DFT results

Compound; Space group; Case; Method; Remark; Result; experimental value
monoclinic InGa2Al3N6; Cm; v_{Al}⁰ (site 3 of 3), 36-atom cell; DFT-r2SCAN; -; "calculated widest gap near the Fermi level 1.219 eV; calculated gap between filled and empty levels 0.184 eV"; -
rhombohedral InGaZnO4; R3m; Hg_{Ga}, 1 in 4; r2SCAN0; doubtful; "calculated widest gap near the Fermi level 1.994 eV; net spin moment of the cell 1 μB"; undoped InGaZnO4 (R-3m): band gap = 3.27 eV (powder, optical gap)
3C-SiC; F-43m; N substituting for C, 12.5% N; DFT (LDA); -; "calculated widest gap near the Fermi level 0.809 eV; calculated gap between filled and empty levels 0.000 eV"; undoped SiC (3C, F-43m): band gap = 2.39 eV (298 K)
AgI; I4/mmm; Se substituting for I, under -0.8% of biaxial strain in the (001) plane, 1 in 16; DFT-PBE; -; "calculated widest gap near the Fermi level 0.347 eV; calculated gap between filled and empty levels 0.000 eV"; undoped AgI (cubic): band gap = 2.8 eV